Formula, Symmetry, Method, Remark, Volume per atom [Å^3/atom], experimental value
Zn2GeTe4, I-42m, PET-OMAD-S (machine-learned potential), -, 30, -
MoP2, "Cmc21, no. 36", r²SCAN+rVV10, -, 15, -
Rh3Pb, Fmmm, PBEsol, doubtful: it relaxed to a cell whose proportions differ from the given one's by over 8%, 16, -
MnP-type NiSi, -, PET-OMat-S (machine-learned potential), -, 12, volume 12.15 Å³/atom (diffraction)
Nb2CN, "Imm2, no. 44", r2SCAN, -, 11, -
CaMgAu5, I-4m2, PBEsol, -, 19, -
Ru2FeB3, "R32, no. 155", r2SCAN, -, 9, -
Sn3AuSb, "P21/c, no. 14", PBEsol, -, 27, -
NbIrCuAl, F-43m, PBEsol, -, 14, -
Zn2HgS3, "Imm2, no. 44", PBEsol, -, 21, -
Ba8Sr3CaN4Bi4, "I4/mmm, no. 139", GAM, -, 34, -
GaY2Ge2, "C2/m, no. 12", r2SCAN, -, 22, -
CdPt4Mg3, "Fmmm, no. 69", MACE-MPA-0 (machine-learned potential), -, 16, -
UCuPO, P4/nmm, rVV10, -, 15, "volume 14.70 Å³/atom (153 K, diffraction)"
Mo3Ga2B2, Immm, PBEsol, -, 12, -
LuY3Ca2O8, "Cm, no. 8", MACE-MPA-0 (machine-learned potential), -, 14, -